Simulation summary

When the (121) surface of GdScS3 [Pnma] (ending in S over 2 S, S and S, from the bulk band edges) is calculated with DFT (r2SCAN), the E_vac − E_VBM is 6.3 eV. We ran hybrid DFT (HSE06) on a (111)-oriented surface of CsCl-type SrS (half a plane of Sr termination above S, from the bulk band edges) and found that its E_vac − E_VBM is 4.1 eV. When a (11-1)-oriented surface of Ba3S4I2 [C2/c] (I termination above S, from the bulk band edges) is calculated with r2SCAN+rVV10, the E_vac − E_VBM is 4.9 eV. When the (100) surface of ScGe2TaO8 [I-4m2] (ending in O over O and ScGe2TaO4, from the bulk band edges) is calculated with hybrid DFT (HSE06), the E_vac − E_VBM is 8.9 eV. We ran r2SCAN+rVV10 on a (22-1)-oriented surface of C12H16CaK2N12O16 [C2/m] (HO (out of HON) termination above H (out of C2H2ON), CN (out of CHN), HO2, half a plane of K2C2, HON, H (out of CHN), C2HON (out of C2H2ON), N (out of HON) and CHON, from the bulk band edges) and found that its E_vac − E_VBM is 6.7 eV. When a (112)-oriented surface of alpha-KHF2 [I4/mcm] (F termination above K2H2F2, from the bulk band edges) is calculated with DFT (r2SCAN), the E_vac − E_VBM is 8.0 eV. When the (211) surface of alpha-CsCl [Pm-3m] (ending in half a plane of CsCl over CsCl, from the bulk band edges) is calculated with hybrid DFT (HSE06), the E_vac − E_VBM is 6.6 eV. Experimentally, CsCl (Pm-3m) has an ionisation energy of 7.71 eV (photoelectric threshold). When a (100)-oriented surface of cubic perovskite KMnF3 (KF termination above MnF2, from the bulk band edges) is calculated with r2SCAN+U, the E_vac − E_VBM is 4.5 eV. When a (010)-oriented surface of GaV2O5 [P-1] (2 O termination above 2 O and GaVO2, from the bulk band edges) is calculated with DFT (r2SCAN), the E_vac − E_VBM is 5.0 eV. When a (001)-oriented surface of Ga2GeSe [I-42d] (half a plane of Ga termination above GeSe, from the bulk band edges) is calculated with hybrid DFT (HSE06), the E_vac − E_VBM is 5.0 eV. When the (010) surface of SrAg2NiF6 [P21/c] (ending in F over F and AgF, from the bulk band edges) is calculated with hybrid DFT (HSE06), the E_vac − E_VBM is 7.3 eV. When the (20-1) surface of LiCeP4O12 [C2/c] (ending in O over O and P, from the bulk band edges) is calculated with hybrid DFT (HSE06), the E_vac − E_VBM is 8.1 eV. When a (11-20)-oriented surface of BiZn2SbO6 [R3] (2 O termination above O and BiZn2Sb, from the bulk band edges) is calculated with hybrid DFT (HSE06), the E_vac − E_VBM is 7.3 eV. When a (010)-oriented surface of CoP2 [P21/c] (P termination above Co, from the bulk band edges) is calculated with DFT (r2SCAN), the E_vac − E_VBM is 5.6 eV. When a (201)-oriented surface of Mg4NiO5 [C2/m] (half a plane of Ni termination above O, from the bulk band edges) is calculated with hybrid DFT (HSE06), the E_vac − E_VBM is 5.7 eV. When a (100)-oriented surface of orthorhombic BaCO3 [Pnma] (CO3 termination above 2 Ba, from the bulk band edges) is calculated with hybrid DFT (HSE06), the E_vac − E_VBM is 6.8 eV. We ran hybrid DFT (HSE06) on the (110) surface of KSb4F13 [I-4] (ending in half a plane of K over F, from the bulk band edges) and found that its E_vac − E_VBM is 8.1 eV. When a (001)-oriented surface of TiO2-B (O termination above O and Ti2O, from the bulk band edges) is calculated with hybrid DFT (HSE06), the E_vac − E_VBM is 8.2 eV. Experimentally, TiO2 (P42/mnm) has an ionisation energy of 7.57 eV (single crystal, (001) face, UPS work function plus XPS valence-band edge). We ran r2SCAN+rVV10 on a (101)-oriented surface of PbCl2-type BaBrCl [Pnma] (Br termination above Ba, from the bulk band edges) and found that its E_vac − E_VBM is 7.2 eV. When the (0001) surface of SrMg2P2 [P-3m1] (ending in Mg over P, from the bulk band edges) is calculated with hybrid DFT (HSE06), the E_vac − E_VBM is 4.2 eV. When a (100)-oriented surface of Cs3LaBr6 [C2/c] (1.5 Cs (out of 2 Cs) termination above 2 Br, from the bulk band edges) is calculated with hybrid DFT (HSE06), the E_vac − E_VBM is 5.9 eV. When a (10-1)-oriented surface of ZnInVF6 [C2] (F termination above ZnInVF4, from the bulk band edges) is calculated with hybrid DFT (HSE06), the E_vac − E_VBM is 6.9 eV. When a (100)-oriented surface of NiCr2Se4 [C2/m] (half a plane of Ni termination above Se, from the bulk band edges) is calculated with DFT (r2SCAN), the E_vac − E_VBM is 5.0 eV. When a (010)-oriented surface of Cu2CdGeSeS3 [Cm] (CuS termination above CdGeSeS, from the bulk band edges) is calculated with hybrid DFT (HSE06), the E_vac − E_VBM is 6.1 eV. We ran DFT (r2SCAN) on a (120)-oriented surface of wurtzite-stannite Cu2ZnGeS4 (CuS termination above ZnS and CuS, from the bulk band edges) and found that its E_vac − E_VBM is 4.9 eV. We ran DFT (r2SCAN) on the (001) surface of K2BeF4 [Pnma] (ending in K over 2 F, from the bulk band edges) and found that its E_vac − E_VBM is 7.3 eV. We ran hybrid DFT (HSE06) on a (102)-oriented surface of LaCuOTe [P4/nmm] (CuO termination above Te, from the bulk band edges) and found that its E_vac − E_VBM is 4.3 eV. When a (110)-oriented surface of B1 AlN (AlN termination above AlN, from the bulk band edges) is calculated with DFT (r2SCAN), the E_vac − E_VBM is 5.5 eV. Experimentally, AlN (P63mc) has an ionisation energy of 9.5 eV (air-exposed epitaxial film, unchanged after sputter and anneal, synchrotron ARUPS). When a (001)-oriented surface of CsCN3O6 [P21/c] (O (out of NO) termination above N (out of NO), O, NO, O, CsC, O, N, 2 O, N, O, CsC, O, NO, O, NO, NO and O, from the bulk band edges) is calculated with hybrid DFT (HSE06), the E_vac − E_VBM is 7.7 eV. We ran hybrid DFT (HSE06) on a (11-20)-oriented surface of Sr3YCoO6 [R-3c] (2 Sr termination above 2 O, from the bulk band edges) and found that its E_vac − E_VBM is 4.2 eV. We ran DFT (r2SCAN) on the (11-20) surface of Ba3Y(BO3)3 [R-3] (ending in BaO over Ba, from the bulk band edges) and found that its E_vac − E_VBM is 4.3 eV. We ran hybrid DFT (HSE06) on the (100) surface of Mg2Te3O8 [C2/c] (ending in O over Te, from the bulk band edges) and found that its E_vac − E_VBM is 6.7 eV.